Al2GaN3 (No. 146); DFT-PBE; V/N: 11.0 Å^3/atom
Al3Ga2P3As2 (No. 160); DFT-PBE; V/N: 21.9 Å^3/atom
HfTiO4 (hafnium titanate) (No. 119); DFT-PBE; V/N: 12.9 Å^3/atom
titanium(IV) oxide(B); DFT-PBE; V/N: 12.2 Å^3/atom [measured: TiO2 (P42/mnm): volume 10.39 Å³/atom (300 K, diffraction)]
AlIn2P3 (No. 9); DFT-PBEsol; V/N: 23.5 Å^3/atom
TiZr3O8 (No. 21); MACE-MPA-0 (machine-learned potential); V/N: 14.2 Å^3/atom
rhombohedral germanium(II) telluride; DFT (LDA); V/N: 26.0 Å^3/atom [measured: GeTe (Fm-3m): volume 26.81 Å³/atom (diffraction)]
HfZrO4 (hafnium zirconate) (No. 7); SevenNet-l3i5 (machine-learned potential); V/N: 11.6 Å^3/atom